First-principles data

r2SCAN with HSE06 band edges predicts that Mg incorporated on the Na sublattice in O3-NaRhO2 (in the growth that favours it most) (remark: further charges may be stable) has a defect formation energy at the valence band maximum (q = +1) of -0.08 eV and a defect formation energy at the valence band maximum (q = 0) of 2.58 eV. r2SCAN predicts that the (010) Y3Zn3Al2 surface [#63] (top layer 2 Y, then 2 Zn) has a surface relaxation Δz of the outer Y atoms (relative to the slab center, outward positive) of -0.21 angstrom. r2SCAN+rVV10 predicts that the (100) Ba4TiP4 surface [#218] (top layer 4 Ba (out of Ba4P2), then 2 Ba, 2 P, 4 P and 3 Ti and, on the other side, top layer 2 Ba, then 2 P (out of Ba4P2), Ti, Ba4P2, 2 Ba, 2 P, 4 P, 2 Ba, 3 Ti, 2 Ba and 6 P) has a surface energy averaged over both terminations of 0.81 J/m^2, a depth of empty surface states below the conduction band minimum of 0.37 eV and an azimuthally averaged mean surface stress (tensile > 0) of 0.2 N/m. r2SCAN predicts that Mg incorporated on the Hf sublattice in o-HfO2 [#29] (remark: the host may rearrange around Mg_Hf(+1); the host may rearrange around Mg_Hf(0)) has a (+1/0) level relative to the valence band maximum of 0.08 eV. DD-RSH-CAM gives a Se vacancy in Cd4TeSe2S [#121] (remark: further charges may be stable) a (+2/0) level relative to the valence band maximum of 1.36 eV and a (+2/0) level's depth below the conduction band minimum of 0.64 eV. r2SCAN with HSE06 band edges predicts that interstitial Si in tetragonal SiS2 [I-42d] (in the growth that favours it most) has a defect formation energy at the valence band maximum (q = -2) of 9.34 eV and a defect formation energy at the valence band maximum (q = -3) of 14.27 eV. r2SCAN+rVV10 predicts that the (0001) La5Sb3Br surface [#193] (top layer half a plane of La2Br, then La3Sb3) has an electron work function of 2.5 eV. r2SCAN predicts that the (111) LaMgZn2 surface [#225] (top layer half a plane of Zn, then Mg) has an electron work function of 3.4 eV. r2SCAN+U predicts that double perovskite Ba2NiOsO6 has a volume per atom of 13 Å3/atom. When Ba2NiOsO6 (P-3m1) is measured, the volume is 13.36 Å³/atom (diffraction). r2SCAN with HSE06 band edges predicts that a Zn vacancy in Ba2ZnSi2O7 [#15] has a (+2/+1) level relative to the valence band maximum of 1.01 eV, a (+2/+1) level's depth below the conduction band minimum of 4.90 eV, a (-1/-2) level relative to the valence band maximum of 2.34 eV and a (-1/-2) level's depth below the conduction band minimum of 3.57 eV. r2SCAN+rVV10 gives the (11-1) surface of C12H8Hg2I4N6 [P-1] (ending in H (out of CH3) over CH2 (out of CH3), 2 C, CN, CH, NI (out of HgNI), C, N, N, C, HgN (out of HgNI) and I, from the bulk band edges) an ionization energy of 5.9 eV. r2SCAN with HSE06 band edges gives Ti vacancy in CaHfTi2O7 [P-1] (site 2i at 0.08 0.48 0.25, in the growth that favours it most) a midgap formation energy of 3.07 eV.